First-principles data

- zinc-blende SiGe in F-43m, +2.25% uniaxial strain along [110]: HSE06 hybrid DFT calculated min. direct gap 2.288 eV
- SrNbOsGa intermetallic in F-43m: CAM-B3LYP calculated min. direct gap 3.388 eV
- CuGaGe2O6 in R3, with the lattice vectors of CuGaSn2O6: HSE06 hybrid DFT (remark: doubtful) calculated min. direct gap 0.290 eV
- Ca5MgSSe5 in Cm: evGW@r²SCAN calculated min. direct gap 4.860 eV
- YCuSeTe in R-3m: HSE06 hybrid DFT calculated min. direct gap 2.475 eV
- Cs2TlInBr4 (cesium thallium indium bromide) in P2/m: HSE06 hybrid DFT calculated min. direct gap 3.633 eV
- SiS2 in P42/nmc, on the lattice of GeS2: r²SCAN+rVV10 calculated min. direct gap 2.182 eV
- scheelite-type ScVO4, -1.5% isotropic strain within the (001) plane: GW (G₀W₀@r²SCAN) calculated min. direct gap 4.147 eV [experiment: unstrained ScVO4 (I41/amd): optical gap 3.49 eV (77 K, lowest band of the luminescence excitation spectrum)]